Q: What does PBEsol give for Fe3CoN4 (P-43m) (+1% biaxial strain in the (001) plane)?
A: The theoretical band-gap energy is 0.0 eV.

Task: estimate the DSH result for GeAt2 (P63mc).
Answer: theoretical band-gap energy 1.9 eV

Q: What does r2SCAN+D3(BJ) give for Mg3Al2P4 (C2/c) (at 6 GPa)?
A: The theoretical band-gap energy is 1.5 eV.

Q: What does HSE06 give for TiCsSe2 (C2/c) ((100) in-plane biaxial strain of -2%)?
A: The theoretical band-gap energy is 1.9 eV.

Task: estimate the r2SCAN result for ordered CdSe0.6Te0.4 (C2/m) (at 1.5 GPa).
Answer: theoretical band-gap energy 0.0 eV
Experimentally, CdSe0.6Te0.4 (hexagonal, P63mc) has a band gap of 1.55 eV (film, optical absorption).

Task: estimate the evGW0@r2SCAN result for C4H6O2 (P21/c) (at 3 GPa).
Answer: theoretical band-gap energy 8.8 eV

Q: What does r2SCAN give for MgSr2H6 (P-3m1) (uniaxial strain ∥ [11-20]: -1%)?
A: The theoretical band-gap energy is 3.3 eV.

Task: estimate the HSE06+D3 result for C20H16Br2 (P-1).
Answer: theoretical band-gap energy 4.2 eV

Q: What does HSE06 give for tantalum digermanide (Pnma) (constrained to the MoGe2 lattice)?
A: The theoretical band-gap energy is 0.0 eV.
Measurements on unstrained TaGe2 (C40, P6222) find a band gap of 0 eV (a metal, no gap).

Task: estimate the MS-PBEl result for α-V2O5 (Pmmn) (+3% shear strain between [001] and [010]).
Answer: theoretical band-gap energy 2.0 eV
Experiment gives unstrained V2O5 (Pmmn) a band gap of 2.1 eV.

Q: What does BEEF-vdW give for RhKBr6 (R-3) (remark: doubtful: a missing or small moment may come from starting with too little spin, or none)?
A: The theoretical band-gap energy is 0.0 eV.

Q: What does r2SCAN give for Sn2Co4Mo3 (P-3m1) (applied [1-100]–[0001] shear of +1.12%)?
A: The theoretical band-gap energy is 0.0 eV.

Task: estimate the GW (G0W0@HSE06) result for Bi2Ca5O2 (P4/mmm).
Answer: theoretical band-gap energy 2.0 eV

Task: estimate the PBEsol result for WPtCu (I4mm).
Answer: theoretical band-gap energy 0.0 eV

Q: What does mBEEF give for W6Ta2Ti (P-31m)?
A: The theoretical band-gap energy is 0.0 eV.

Q: What does HSE06 give for dihafnium nitride (P42/mnm)?
A: The theoretical band-gap energy is 0.0 eV.

Task: estimate the r2SCAN result for Fe4Mn (C2/m) ((001) in-plane biaxial strain of +1.2%).
Answer: theoretical band-gap energy 0.0 eV

Task: estimate the r2SCAN-L result for Bi2InO4F (C2/m) (+0.8% biaxial strain in the (001) plane).
Answer: theoretical band-gap energy 2.5 eV

Q: What does HSE06 give for Al4AgNi2 (R3m) (constrained to the Ni2CuAl4 lattice)?
A: The theoretical band-gap energy is 0.0 eV.

Q: What does PBEsol give for YSeS (Cm)?
A: The theoretical band-gap energy is 1.5 eV.

Task: estimate the LDA (VWN) result for tetragonal potassium metaniobate (applied [110]–[001] shear of +3.6%).
Answer: theoretical band-gap energy 2.0 eV

Task: estimate the DD-RSH-CAM result for carbon dioxide-III (Cmce).
Answer: theoretical band-gap energy 12.3 eV

Q: What does r2SCAN give for W5Se8 (C2/m) (on the lattice of W5Te8)?
A: The theoretical band-gap energy is 0.0 eV.

Task: estimate the r2SCAN+rVV10+SOC result for CuCsF6 (R-3).
Answer: theoretical band-gap energy 1.3 eV

Q: What does PBEsol give for BaMgAg2Al (I-4m2) (+1% uniaxial strain along [110], other dimensions held)?
A: The theoretical band-gap energy is 0.0 eV.

Q: What does PBEsol give for USbAs (P4/nmm)?
A: The theoretical band-gap energy is 0.0 eV.

Task: estimate the LDA result for tantalum(IV) selenide (R-3m) (+2.4% strain along [1-100], no Poisson relaxation).
Answer: theoretical band-gap energy 0.0 eV
In experiments on unstrained TaSe2 (P63/mmc), the band gap is 0 eV (a metal, no gap).

Task: estimate the GAM result for Nb4Cr (C2/m).
Answer: theoretical band-gap energy 0.0 eV

Task: estimate the HSE06 result for AlCrF6 (P4/mmm) (120° spiral magnetic order).
Answer: theoretical band-gap energy 5.3 eV

Q: What does AM05 give for IrMg3O6 (R-3) ((0001) in-plane biaxial strain of +2%)?
A: The theoretical band-gap energy is 0.0 eV.

Task: estimate the PBEsol+DMFT result for CoRhTiGe (R3m) ((0001) in-plane biaxial strain of +0.8%).
Answer: theoretical band-gap energy 0.0 eV

Task: estimate the PBEsol result for Pb3Mg2Se5 (R-3m) (+2% biaxial strain in the (11-20) plane).
Answer: theoretical band-gap energy 0.2 eV